Simulation summary

## SrAu (space group No. 63)
r2SCAN meta-GGA results
volume: 29.5 Å3/atom
measured: SrAu (P21/m): volume 29.10 Å³/atom (diffraction)

## SrPd2Ga (space group P63/mmc)
r2SCAN meta-GGA results
net spin moment: 0.00 μB per atom